PdBi in P63/mmc, No. 194 was studied in r2SCAN meta-GGA, where its magnetic moment equals 0.00 μB per atom.

Within r2SCAN+rVV10, KPdPtGe2 in I4mm, No. 107 is found to have a magnetic moment of 0.00 μB per atom.

Within r2SCAN meta-GGA, ZrIr5Al2 in P4/mmm, No. 123 is found to have a density of 15.84 g/cm³, an energy above competing phases of 30 meV/atom, a cohesive energy of 6.95 eV/atom and a states at Fermi level of 0.26 per eV per atom.

Na3BO3 in P63/m, No. 176 was studied in r2SCAN meta-GGA, where its magnetic moment equals 0.00 μB per atom.

NbMoO5Br in P21 was studied in r2SCAN+rVV10, where its density equals 4.35 g/cm³ and its cohesive energy equals 5.79 eV/atom.

GaZrTaO6 in P42nm, No. 102 was studied in PBE+D3, where its magnetic moment equals 0.00 μB per atom.

LAU-type SiGeO4 at 258 K and 3 bar (10% Kr in Ar) was studied in our DFT code (rVV10), where its selectivity equals 18.8.

MoAs in P-6m2, No. 187 was studied in r2SCAN meta-GGA, where its volume equals 16.1 Å³ per atom.

Within DD-r2SCANH with spin-orbit coupling, orthorhombic AgAlO2 is found to have an excess of the least direct gap over the band gap by DD-r2SCANH of 0.22 eV.

SmRh2B2C in P4/mmm, No. 123 was studied in r2SCAN meta-GGA (remark: 4f moments left out), where its magnetic moment equals 0.00 μB per atom.

Cs3Sc2I9 in P63/mmc was studied in r2SCAN+rVV10, where its magnetic moment equals 0.00 μB per atom.

NeAs4XeO6 in Cm, No. 8 was studied in HSE06 hybrid DFT, where its calculated least direct gap equals 5.69 eV.

EuHBr in P4/nmm was studied in r2SCAN meta-GGA, where its density equals 6.21 g/cm³, its energy above competing phases equals -37 meV/atom and its cohesive energy equals 3.51 eV/atom.

MgSe:Li (N_Li = 10^17.65 cm⁻³, T_growth = 680 °C, anion share = 1) was studied in VASP (PBEsol) (remark: in holes, at the solubility limit), where its log10 of the doping limit per cm³ equals 13.50.

Within r2SCAN+rVV10, 2H-AgGaO2 is found to have a density of 7.35 g/cm³, an energy above competing phases of -67 meV/atom and a cohesive energy of 4.44 eV/atom.

Within r2SCAN+rVV10, LaH2 in P3m1, No. 156 is found to have a density of 5.26 g/cm³, an energy above competing phases of 33 meV/atom, a cohesive energy of 3.69 eV/atom and a states at Fermi level of 0.26 per eV per atom. When LaH2 (Fm-3m) is measured, the density is 5120 kg/m³.

zircon-type HfSiO4 was studied in r2SCAN meta-GGA, where its volume equals 10.8 Å³ per atom. Experiment gives it a volume of 10.73 Å³/atom (diffraction).

Within our DFT code (PBEsol), InAs: the InAs(110) surface with 1 O and 1 Si added, structure 4aa29c is found to have an energy from the start of -0.76 eV.

the Pt3Cu2Ga (001) surface in C2/m, No. 12 was studied in r2SCAN meta-GGA, where its surface energy equals 1.02 J/m².

RbPb2F5 in I4/mcm was studied in r2SCAN+rVV10, where its magnetic moment equals 0.00 μB per atom.

Ca3CoScO6 in R-3c, No. 167 was studied in r2SCAN+U, where its magnetic moment equals 0.00 μB per atom.

Within HSE06 hybrid DFT, hexagonal Sm2O3 in P-3m1, No. 164 (remark: 4f levels left out) is found to have a calculated least direct gap of 5.92 eV. In the lab, Sm2O3 (cubic, Ia-3) shows a band gap of 5.0 eV.

HfO2: monoclinic HfO2 with 1 Ag, 1 C, 1 O and 1 H added, in charge state +2, structure 8f125a was studied in our DFT code (PBEsol), where its energy from the start equals -5.78 eV.

Within r2SCAN meta-GGA, Nb5AlSn3 in Cmcm, No. 63 is found to have a magnetic moment of 0.00 μB per atom.